First-principles data

formula	space group	case	method	remark	result	expt.
delafossite AgAlO2	R-3m	P substituting for O, 1 in 26	r2SCAN+D4	-	calculated largest spacing between adjacent energy levels near the Fermi level 0.791 eV; calculated occupied-unoccupied gap 0.000 eV	undoped AgAlO2 (3-layer polytype, R-3m): band gap = 3.2 eV (powder, diffuse reflectance)
Ti2NbGe6	-	(001) film, about 14 Å thick ({0001} on the underlying hexagonal axes), with Mo for the outermost Ti	HSE	-	calculated bandgap 0.00 eV	-
Al1 N3 Sc2	#139	-	mTASK	-	me* 0.28 m0	-
Ga1 Si1 Zr4	#97	neutral silicon vacancy defect (Vac_Si), 24-atom supercell	DFT-LDA	-	electronic density of states near the Fermi level (within about 0.4 eV) 0.916 states/eV per atom	-
zircon-type ScVO4	-	lithium-on-scandium substitution (Li_Sc), 1 out of 6	r²SCAN	-	substitution energy 9.88 eV	-
Al4 Ni3 Pt1(100) surface	#139	4.1 Å thick layer	GGA-PBEsol	-	vacuum work function 4.85 eV	-
MoNi7	P-6m2	neutral Mo-on-Ni antisite (site 3 of 3), 24-atom cell	GGA-PBEsol	-	electronic density of states near the Fermi level (within about 0.4 eV) 1.306 states/eV per atom	-
SrSiBi2O8	P-3	-	r²SCAN	doubtful: the cell is unstable against strain in DFT	c44 23.46 GPa; Poisson's ratio (Voigt–Reuss–Hill average) 0.368; longitudinal sound speed in the polycrystalline material 3.293 km s⁻¹; transverse sound velocity vt of the polycrystalline aggregate 1.505 km s⁻¹; Debye temperature from elastic constants 210.4 K	-
Mg1 O4 S1	#82	-	HSE03	-	calculated largest spacing between adjacent energy levels near the Fermi level 7.233 eV; calculated occupied-unoccupied gap 7.233 eV	-
O4 Sn3 Zn1	#38	-	BEEF-vdW	-	calculated bandgap 0.81 eV	-
Pd1 Sb1 Sr1(11-20) surface	#187	9.1 Å thick layer	HSE	doubtful: it includes the strain energy of another functional's geometry	surface energy σ 0.89 J/m^2	-
Br1 I1 Nb1 Se2	#2	-	rVV10	-	Hill shear modulus 13.29 GPa; Young's modulus E in the Hill approximation 34.17 GPa; Poisson's ratio (Voigt–Reuss–Hill average) 0.286	-
Ti3Rh2NiGaAl2	Amm2	neutral Rh vacancy, 27-atom cell, from the pure elements	PET-OMat-S (machine-learned potential)	-	defect formation enthalpy ΔHf 3.00 eV	-
Ag1 Ga1 Te4 Zn2	#6	-	HSE	-	ΔEf -0.43 eV per atom	-
Rh1 Sc1 Si3	#65	platinum-on-rhodium substitution (Pt_Rh), doped with 10% platinum	GGA-PBEsol	-	electronic density of states near the Fermi level (within about 0.4 eV) 0.435 states/eV per atom	-
tetragonal Ag2CdI4	#121	-	r²SCAN	-	harmonic mean of the directional hole effective masses 0.620 m0	-